First-principles data

According to r²SCAN+D3(BJ), CuAu-ordered copper aluminium diselenide (space group P4̄m2) has a lowest zone-centre optic mode frequency (negative when imaginary) of 51.15 1/cm. At the r²SCAN+rVV10 level, α-PbO (space group P4/nmm) (+1.5% uniaxial strain along [001]) (remark: without LO-TO splitting) shows a highest optical phonon frequency at Γ of 420 1/cm. At the r²SCAN+D4 level, Ag1 La1 O1 (space group P4/nmm) shows an atomic volume of 21 A^3/atom. At the PBEsol+DMFT level, BaTiN2 (space group P4/nmm) shows a largest screened d-shell local moment in the paramagnetic phase of 0.000 μ_B and a max. instantaneous d moment of 1.383 μ_B. According to DFT (PBEsol), Al2 Bi5 In4 P1 (space group P3m1) has an atomic volume of 34 A^3/atom. At the MS-B86bl level, zirconium oxide (space group P4₂/nmc) shows an atomic volume of 12 A^3/atom. In the lab, it shows a volume of 11.13 Å³/atom (diffraction). According to MACE-MPA-0 (machine-learned potential), As1 La1 O1 Ta1 (space group P4/nmm) has a ΔH_f of -1.9 eV per atom. According to DFT-LDA, Ga1 In1 N2 (space group I4̄2d) ((001) biaxial strain, ε = -0.5%) has a computed minimum direct band gap of 0.480 eV. When In0.5Ga0.5N (alloy, wurtzite, P63mc) is measured, the band gap is 1.75 eV (film, 295 K, optical absorption).